crystal; symmetry; system; theory; remark; theoretical energy gap [eV]; measured
osarsite (OsAsS); P2₁/c; -; HSE06; -; 1.9; optical gap 1.3 eV (298 K, approximate, diffuse reflectance)
YAlO₃; Imma; at 2 GPa; PBEsol; -; 4.3; -
HfGeO₄; P-4m2; -; GW (G0W0@PBE); -; 1.8; -
ordered In₀.₇₅Ga₀.₂₅Se; P3m1; +2.4% uniaxial strain along [1-100], other dimensions held; HSE06@PBE; -; 0.7; -
Mo₃Se₅S; -; 2D slab, -0.75% biaxial strain in its plane; PBEsol; -; 1.6; -
ordered Sn₀.₅Ge₀.₅O₂; Cmmm; -; LDA (VWN); -; 0.9; -
VRuN2; P-6; on the lattice of TaRuN2; PBEsol; -; 0.0; -
M'-type DyTaO₄; -; -; HSE03; doubtful; 5.4; -
hcp W; -; -; RPBE; -; 0.0; W (Im-3m): band gap 0 eV (a metal, no gap)
Cu₅NiSn₂; Amm2; at 7.5 GPa; PBEsol; -; 0.0; -
t-ZrO₂; -; -; PW91; -; 4.0; band gap 5.8 eV (tetragonal)
W3MoO12; P4; -; r2SCAN; -; 1.2; -
ordered Ga₀.₂₅Al₀.₇₅As; Amm2; -; PBE; -; 1.0; Ga0.25Al0.75As (alloy, F-43m): band gap 2.0 eV (300 K, indirect, Schottky barrier photoresponse)
VFeP2S6; C2; -; r2SCAN+rVV10; -; 1.0; -
CoCu₃; R-3m; -1.5% biaxial strain in the (11-20) plane; PBEsol; -; 0.0; -
MnSiN2; Pna21; spins ferromagnetic; vdW-DF-cx; -; 0.4; MnSiN2 (Pna21): band gap 3.5 eV (powder, diffuse reflectance)
RuCoNi₂Si₈; Cm; +3% uniaxial strain along [100]; PBE; -; 0.0; -
Cd3Cu5O8; Imm2; -; LDA; -; 0.0; -
WZrS₃Se; P3m1; -; GFN1-xTB (tight binding); doubtful: it relaxed to a cell whose proportions differ from the given one's by over 8%; 0.0; -
ordered In₀.₇₅Ga₀.₂₅Te₀.₂₅Se₀.₇₅; P3m1; -; GW (G0W0@PBE); -; 0.5; -
Fe₂Pt₃Ni₃; P-4m2; -2% biaxial strain in the (001) plane; PBE; -; 0.0; -
ordered Na₂Mo₀.₅W₀.₅O₄; F-43m; +1.2% uniaxial strain along [110]; PBEsol; -; 4.5; -
Ga₂AlAs₃; Imm2; -; PBE+D3; -; 0.8; -
SnZrO3; Pm-3m; on the lattice of PbZrO3; HSE06@PBE; -; 2.7; -